compound & symmetry & theory & remark & result & experimental value \\
\hline
C$_9$H$_{10}$Br$_2$N$_2$O$_3$ & P$\bar{1}$, no. 2 & HSE & - & calculated lowest direct bandgap 4.22 eV; calculated E$_{gap}$ with SO coupling 4.21 eV & - \\
C$_{16}$H$_{14}$ClNO$_3$S & P1, no. 1 & HSE & - & calculated lowest direct bandgap 3.40 eV; calculated E$_{gap}$ with SO coupling 3.29 eV & - \\
MgGdB$_5$O$_{10}$ & P2$_1$/c, no. 14 & HSE & - & calculated lowest direct bandgap 7.79 eV & - \\
alpha-NaOH & Cmcm & HSE & - & calculated lowest direct bandgap 4.92 eV; calculated E$_{gap}$ with SO coupling 4.92 eV & - \\
C$_{15}$H$_{15}$BrN$_4$ & P2$_1$/m, no. 11 & HSE & - & calculated lowest direct bandgap 3.88 eV; calculated E$_{gap}$ with SO coupling 3.74 eV & - \\
Fr2AgCmF6 & Fm-3m & HSE & - & calculated lowest direct bandgap 4.90 eV; calculated E$_{gap}$ with SO coupling 3.97 eV & - \\
GaBa$_2$O$_3$F & P4/nmm, no. 129 & HSE & - & calculated lowest direct bandgap 4.27 eV; calculated E$_{gap}$ with SO coupling 3.82 eV & - \\
WRh$_2$Ba$_3$O$_9$ & P6$_3$/mmc, no. 194 & r²SCAN & - & calculated lowest direct bandgap 1.83 eV; calculated E$_{gap}$ with SO coupling 1.78 eV & - \\
monoclinic silicon pyrophosphate & - & HSE & - & calculated lowest direct bandgap 8.46 eV; calculated E$_{gap}$ with SO coupling 8.25 eV & - \\
RbWO2F3 & Imma & HSE & - & calculated lowest direct bandgap 5.81 eV; calculated E$_{gap}$ with SO coupling 5.65 eV; calculated minimum direct band gap with spin-orbit coupling 5.67 eV & - \\
OsTlCsCl$_6$ & C2, no. 5 & HSE & - & calculated lowest direct bandgap 1.45 eV & - \\
Cr$_5$FrSe$_8$ & C2/m, no. 12 & HSE & - & calculated lowest direct bandgap 1.20 eV; calculated E$_{gap}$ with SO coupling 0.80 eV & - \\
CuSrAtO$_6$ & P312, no. 149 & HSE & - & calculated lowest direct bandgap 2.81 eV; calculated E$_{gap}$ with SO coupling 2.75 eV & - \\
InSb3Te6 & P21/m & HSE & - & calculated lowest direct bandgap 0.66 eV; calculated E$_{gap}$ with SO coupling 0.32 eV; calculated minimum direct band gap with spin-orbit coupling 0.54 eV & - \\
CS2 & Cmce & HSE & - & calculated lowest direct bandgap 3.85 eV; calculated E$_{gap}$ with SO coupling 3.85 eV & - \\
HfEr$_2$Rb$_2$Te$_6$ & C2/m, no. 12 & HSE & 4f levels left out & calculated lowest direct bandgap 2.01 eV; calculated E$_{gap}$ with SO coupling 1.11 eV; calculated minimum direct band gap with spin-orbit coupling 1.64 eV & - \\
K3ErY2O6 & C2/m & HSE & 4f levels left out & calculated lowest direct bandgap 5.74 eV & - \\
Li$_6$NiCo(CO$_3$)$_2$(PO$_4$)$_2$ & Pm, No. 6 & HSE & - & calculated lowest direct bandgap 4.92 eV & - \\
Bi$_2$CaS$_4$ & Pnma, no. 62 & HSE & - & calculated lowest direct bandgap 2.16 eV; calculated E$_{gap}$ with SO coupling 1.43 eV; calculated minimum direct band gap with spin-orbit coupling 1.47 eV & - \\
TlCdVCl6 & C2/c & HSE & - & calculated lowest direct bandgap 2.67 eV; calculated E$_{gap}$ with SO coupling 2.66 eV & - \\
ZnFr$_3$H$_5$ & I4/mcm, no. 140 & HSE & - & calculated lowest direct bandgap 3.35 eV; calculated E$_{gap}$ with SO coupling 3.30 eV; calculated minimum direct band gap with spin-orbit coupling 3.32 eV & - \\
CsIn4Br5 & I4/mmm & HSE & - & calculated lowest direct bandgap 2.25 eV; calculated E$_{gap}$ with SO coupling 2.20 eV & - \\
SnLiCsCl$_6$ & P312, no. 149 & HSE & - & calculated lowest direct bandgap 4.52 eV; calculated E$_{gap}$ with SO coupling 4.46 eV; calculated minimum direct band gap with spin-orbit coupling 4.49 eV & - \\
CaTl$_2$RbCl$_5$ & Immm, no. 71 & HSE & - & calculated lowest direct bandgap 4.96 eV; calculated E$_{gap}$ with SO coupling 4.65 eV; calculated minimum direct band gap with spin-orbit coupling 4.65 eV & - \\
C$_{21}$H$_{14}$IN & P$\bar{1}$, no. 2 & r2SCAN+rVV10 & - & calculated lowest direct bandgap 2.35 eV; calculated E$_{gap}$ with SO coupling 2.33 eV & - \\
perovskite SrTaO2N & I4/mcm & HSE & - & calculated lowest direct bandgap 2.05 eV; calculated E$_{gap}$ with SO coupling 1.93 eV; calculated minimum direct band gap with spin-orbit coupling 1.93 eV & band gap = 2.1 eV, band gap = 2.1 eV (tetragonal perovskite, powder, diffuse reflectance) \\
lawsonite (CaAl$_2$Si$_2$O$_7$(OH)$_2$·H$_2$O) & Pnma, no. 62 & HSE & - & calculated lowest direct bandgap 7.11 eV; calculated E$_{gap}$ with SO coupling 7.11 eV & - \\
ZrHgTl$_2$Cl$_6$ & R3, no. 146 & HSE & - & calculated lowest direct bandgap 3.73 eV; calculated E$_{gap}$ with SO coupling 3.68 eV; calculated minimum direct band gap with spin-orbit coupling 3.68 eV & - \\
Pb2MnWO6 & Fm-3m & HSE & - & calculated lowest direct bandgap 2.51 eV; calculated E$_{gap}$ with SO coupling 2.09 eV & - \\
V$_2$CrO$_6$ & Pc, no. 7 & HSE & - & calculated lowest direct bandgap 2.04 eV & - \\
CsNa$_3$P$_4$O$_{12}$·4H$_2$O & Imm2, no. 44 & r²SCAN & - & calculated lowest direct bandgap 6.04 eV & - \\
SnSbF$_5$ & Pbcm, no. 57 & HSE & - & calculated lowest direct bandgap 5.27 eV; calculated E$_{gap}$ with SO coupling 5.23 eV; calculated minimum direct band gap with spin-orbit coupling 5.23 eV & - \\